Simulation summary

formula  space group  system  functional  remark  result  measured
CoPdO$_2$ delafossite  -  -  PBEsol  -  D(E) averaged from about 0.2 eV below to about 0.2 eV above E$_F$ 0.189 states/eV per atom; mean Fermi speed 4.493 10⁵ m/s; Drude plasma energy ħω_p averaged over directions 3.563 eV; basal-plane Drude plasma energy ħω_p 4.357 eV; ρ × λ (directional average) 22.53 10⁻¹⁶ Ω m²; product of resistivity and electron mean free path in the ab plane 15.09 10⁻¹⁶ Ω m²  plasma energy 4.09 eV (single crystal, in the basal plane, Drude fit to the optical conductivity), plasma energy 4.13 eV (in the basal plane, Drude-Lorentz fit to infrared conductivity)
AuPbBi  F-43m  on the lattice of AuSnBi  r2SCAN  -  D(E) averaged from about 0.2 eV below to about 0.2 eV above E$_F$ 0.350 states/eV per atom; mean Fermi speed 8.451 10⁵ m/s  -
orthorhombic Na$_5$KH$_4$F$_2$  Cmmm, #65  -  MS0  -  ΔE$_{mix}$ vs. I4/mmm K$_3$H$_2$F and I4/mmm Na$_3$H$_2$F 38.10 meV atom⁻¹  -
tetragonal Pb$_3$Zn$_2$Te$_5$  I-4m2, #119  -  MGGAC  -  calculated minimum direct energy gap 1.040 eV  -
monoclinic Ca$_4$PCl$_5$  C2/m, #12  +2% axial strain in the [100] direction  PBEsol  -  static relative permittivity 7.9  -
orthorhombic Mo$_3$Nb$_2$Hf  Cmmm, #65  in the TiNb$_2$Mo$_3$ lattice  LDA  -  D(E) averaged from about 0.2 eV below to about 0.2 eV above E$_F$ 0.911 states/eV per atom  -
Al5P2As2Sb  Imm2  at 6 GPa  PBEsol  without LO-TO splitting  ω$_{max}$(Γ) 454 cm⁻¹  -
CoPdAgIn  Pmmm  -  HISS  -  D(E) averaged from about 0.2 eV below to about 0.2 eV above E$_F$ 0.282 states/eV per atom; spin polarization near E$_F$ -2.13 %; largest atomic spin magnetic moment 2.011 Bohr magnetons  -